First-principles data

Q: What does MACE-MPA-0 (machine-learned potential) give for Si [Pm-3m] (at 10 GPa)?
A: The atomic volume is 14.8 Å³/atom.
Experimentally, Si (Fd-3m) at ambient pressure has a volume of 20.02 Å³/atom (298 K, diffraction).

Q: What does B3PW91 give for trigonal Al2AsSb [P3m1] (-2% biaxial strain in the (0001) plane)?
A: The computed direct gap Eg,dir is 1.488 eV.

Task: estimate the MACE-MPA-0 (machine-learned potential) result for PbNbAsO6 [P312].
Answer: atomic volume 14.3 Å³/atom

Q: What does DFT-PBEsol give for orthorhombic Li3VO4 [Pnma] (remark: doubtful)?
A: The harmonic mean of the directional hole effective masses is 3.940 m₀.

Q: What does DFT-PBEsol give for HfZr2NbO8 [P-4m2] (+2% uniaxial strain along [100])?
A: The strain energy per atom is 3.337 meV/atom and the uniaxial stress σ (positive in tension) is 5.142 GPa.

Q: What does vdW-DF-cx give for HfTiSe4 [Cmmm] (+4.5% uniaxial strain along [100])?
A: The DOS near EF (about ±0.2 eV) is 0.136 states/eV per atom, the strain energy per atom is 19.96 meV/atom and the uniaxial stress σ (positive in tension) is 5.762 GPa.

Task: estimate the PET-OMat-S (machine-learned potential) result for tetragonal FeMn3PtNi3 [P-4m2].
Answer: lowest Γ-point phonon frequency excluding acoustic modes (imaginary reported as negative) 98.83 cm⁻¹

Q: What does PW91 give for Ta2O5 [Pmmn]?
A: The harmonic mean of the directional hole effective masses is 2.113 m₀.

Task: estimate the DFT-PBEsol result for cubic Cs2KInI6 [Fm-3m] (-1.2% biaxial strain in the (001) plane).
Answer: strain energy per atom 1.498 meV/atom and average in-plane normal stress (+ tensile, − compressive) -0.403 GPa

Task: estimate the GFN1-xTB (tight binding) result for TaSi4C5 [R3m].
Answer: lowest Γ-point phonon frequency excluding acoustic modes (imaginary reported as negative) 71.36 cm⁻¹

Task: estimate the PET-OMAD-S (machine-learned potential) result for tetragonal PtH4 [I4_1md] (+1% biaxial strain in the (001) plane).
Answer: strain energy per atom 0.285 meV/atom and average in-plane normal stress (+ tensile, − compressive) 0.608 GPa

Q: What does PET-OMat-S (machine-learned potential) give for cubic KTaO3 [Pm-3m] (-3% biaxial strain in the (001) plane, other dimensions held)?
A: The strain energy per atom is 39.49 meV/atom and the average in-plane normal stress (+ tensile, − compressive) is -17.59 GPa.

Task: estimate the DFT-PBE result for tetragonal Hf2Fe2In [P4/mbm].
Answer: atomic volume 17.4 Å³/atom

Task: estimate the PBE+rVV10L result for Pb4As [I4/mmm].
Answer: DOS near EF (about ±0.2 eV) 0.505 states/eV per atom

Q: What does TPSS give for orthorhombic Mg3SeTe2 [Imm2]?
A: The harmonic mean of the directional hole effective masses is 0.780 m₀.

Q: What does SevenNet-l3i5 (machine-learned potential) give for orthorhombic In3Sb2As [C222]?
A: The ΔE vs. I-4m2 order is -3.304 meV/atom.

Task: estimate the DFT-PBEsol result for ScIn2GaN4 [Cm] (at 7.5 GPa) (remark: doubtful).
Answer: harmonic mean of the directional hole effective masses 1.212 m₀

Task: estimate the DFT-PBE result for tetragonal Ge2AlTaO6 [P4/mmm].
Answer: lowest Γ-point phonon frequency excluding acoustic modes (imaginary reported as negative) -250.2 cm⁻¹

Task: estimate the DFT-PBEsol result for rock-salt VN [Fm-3m].
Answer: DOS near EF (about ±0.2 eV) 0.810 states/eV per atom and mean Fermi speed 4.624 10⁵ m/s

Task: estimate the DFT-PBE result for trigonal Ge3SSe5 [P3m1].
Answer: DOS near EF (about ±0.2 eV) 0.239 states/eV per atom

Task: estimate the PW91 result for cubic Mn3S4 [Fd-3m].
Answer: net magnetization 0.42 Bohr magnetons per atom

Q: What does DFT-r2SCAN give for an atomically thin sheet of Ge2SeS?
A: The E_vac − E_CBM is 3.10 eV.

Q: What does DFT-PBE give for cubic Sc3LaB [Pm-3m]?
A: The DOS near EF (about ±0.2 eV) is 1.402 states/eV per atom.

Q: What does DFT-r2SCAN give for rhombohedral BaTiO3 [R3m] (remark: doubtful: it includes the strain energy of another functional's geometry)?
A: The E − E(Amm2) is -0.42 meV/atom.

Task: estimate the TPSS result for Ti2Si3C5 [R3m].
Answer: electron effective mass m* 0.72 m₀

Q: What does DFT-r2SCAN give for orthorhombic TlGaTeSe [Ama2] (remark: doubtful: it includes the strain energy of another functional's geometry)?
A: The ΔE vs. Ima2 order is -1.152 meV/atom.

Q: What does DFT-PBEsol give for trigonal InGaAlAs3 [P3m1]?
A: The atomic volume is 24.6 Å³/atom.

Q: What does SevenNet-l3i5 (machine-learned potential) give for tetragonal BaSrHf2O6 [P4/mmm] (+2% uniaxial strain along [001])?
A: The atomic volume is 14.7 Å³/atom.

Q: What does DFT-PBE give for rhombohedral Li2NbTaO6 [R-3]?
A: The harmonic mean of the directional hole effective masses is 1.780 m₀, the Hill-averaged shear modulus GH is 98.57 GPa, the E_Hill is 240.6 GPa, the elastic stiffness c11 is 264.7 GPa and the elastic stiffness c12 is 50.53 GPa.

Task: estimate the DFT-PBEsol result for AuCu3-type ScIn3 [Pm-3m].
Answer: atomic volume 21.8 Å³/atom
In experiments on it, the volume is 22.18 Å³/atom (diffraction).

Q: What does PW91 give for monoclinic Ti3VO8 [C2/m]?
A: The net magnetization is 0.08 Bohr magnetons per atom.

Task: estimate the vdW-DF-C09 result for Ba2ZrPbO6 [P4/mmm].
Answer: electron effective mass m* 0.27 m₀